First-principles data

NH4K6Na4Tl4Be6AlF30 [Cm, No. 8] was studied in r2SCAN+rVV10, where its volume equals 13.0 A^3/atom.

an In3O4(311) slab [Fd-3m, No. 227] was studied in r2SCAN+rVV10, where its workfunction equals 3.94 eV.

a Ba2Ge3O8(01-12) slab [P-3, No. 147] was studied in DFT-r2SCAN, where its surface energy γ equals 0.67 J m-2.

Within r2SCAN+rVV10, LaO(O3) [Pmn21, No. 31] is found to have a shear modulus of 39 GPa and a tensile modulus of 103 GPa.

Within DFT-r2SCAN, the (201) surface of NiAlSi [P4/nmm] (no spin) is found to have a workfunction of 4.71 eV.

B4 zinc oxide was studied in DFT-r2SCAN, where its max. principal κ_L (300 K, BTE, r2SCAN) equals 52.98 W/(m·K).

Within DFT-HSE06, WSeS (tungsten sulfoselenide) [P-6m2, No. 187] is found to have a calculated E_g^dir of 1.20 eV. Experiment gives WSeS (alloy, P63/mmc) an optical gap of 1.77 eV (1 layer, micro-photoluminescence peak).

Within r2SCANh, InAlMoO6 [Pbcn] is found to have a calculated E_g of 2.97 eV.

Within r2SCAN+rVV10, MgSnN2 [P-4m2] is found to have a volume of 13.8 A^3/atom.

Cr3MoO6 [R3] (temperature: 300) was studied in Boltzmann equation in r2SCAN, where its mean fractional phonon linewidth at T = 300 K from r²SCAN Boltzmann transport calculations equals 0.68 % and its coherence fraction κ_C/(κ_P + κ_C) at 300 K from r2SCAN BTE calculations equals 0.68 %.

Within DFT-r2SCAN, a SrLa3Te4(310) slab [Pm-3m, No. 221] is found to have a surface energy γ of 0.58 J m-2.

SnGeSi4 [P2/m, No. 10] was studied in DFT-r2SCAN, where its E_form equals 0.05 eV/atom.

NiAs2O6 [P-31m] (temperature: 300) was studied in Boltzmann equation in r2SCAN+U+rVV10, where its mean relative phonon linewidth at 300 K (BTE, r2SCAN+U) equals 0.78 % and its κ_C/(κ_P + κ_C) at T = 300 K (r2SCAN+U phonon BTE) equals 0.96 %.

a MoTc2Si(102) slab [P4/mmm, No. 123] was studied in DFT-PBEsol, where its workfunction equals 4.84 eV.

Within DFT-r2SCAN, LiO2 (lithium superoxide) [Cccm, No. 66] is found to have a calculated E_g of 0.73 eV.

Within DFT-r2SCAN, MgSi3P2 [I-4m2] is found to have a shear modulus of 45 GPa and a tensile modulus of 114 GPa.